Simulation summary

[r2SCAN] GaBAsSb (R3m): atomic volume = 20.5 A^3/atom
[PBEsol] breithauptite (NiSb) (P63/mmc): atomic volume = 16.8 A^3/atom; vs expt.: volume = 17.22 Å³/atom (diffraction)
[optB88-vdW] tetragonal ordered Ga0.5Al0.5P (P-4m2, tetragonal): atomic volume = 21.0 A^3/atom
[r2SCAN] tetragonal AlB2N3 (I-4m2, tetragonal): atomic volume = 7.3 A^3/atom
[AM05] antifluorite Li2S: atomic volume = 15.4 A^3/atom; vs expt.: volume = 15.62 Å³/atom (diffraction)
[PBEsol] vacancy-ordered double perovskite Rb2TiCl6 (Fm-3m): atomic volume = 26.8 A^3/atom; vs expt.: volume = 27.13 Å³/atom (diffraction)
[MACE-MPA-0 (machine-learned potential)] tetragonal AgCu2Ir (I-4m2, tetragonal): atomic volume = 14.1 A^3/atom
[PBEsol] Hg2SeTe (R3m): atomic volume = 31.8 A^3/atom
[MACE-MPA-0 (machine-learned potential)] tetragonal AlNiRhTi (P4mm, tetragonal): atomic volume = 13.5 A^3/atom
[WC] 2H-AgGaO2 (P63/mmc): atomic volume = 12.1 A^3/atom; vs expt.: AgGaO2 (Pna21): volume = 13.59 Å³/atom (293 K, diffraction)
[PET-OMat-S (machine-learned potential)] rock-salt HfN, ε_[110] = +1.6%, uniaxial: atomic volume = 11.7 A^3/atom; vs expt.: unstrained HfN (Fm-3m): volume = 11.53 Å³/atom (diffraction)
[PBEsol] C54 Si2Ti: atomic volume = 13.8 A^3/atom; vs expt.: volume = 14.14 Å³/atom (diffraction)
[PET-OMat-S (machine-learned potential)] α-Ti: atomic volume = 17.3 A^3/atom; vs expt.: volume = 17.66 Å³/atom (diffraction)
[PBEsol] tetragonal PtS (P4_2/mmc, tetragonal), under an applied pressure of 7.5 GPa: atomic volume = 17.4 A^3/atom; vs expt.: PtS (P42/mmc) at ambient pressure: volume = 18.36 Å³/atom (diffraction)
[PBEsol] Li2ZrN2 (P-3m1), +1.6% biaxial strain in the (0001) plane: atomic volume = 10.2 A^3/atom
[PBE] BaAl4 (I4/mmm): atomic volume = 23.6 A^3/atom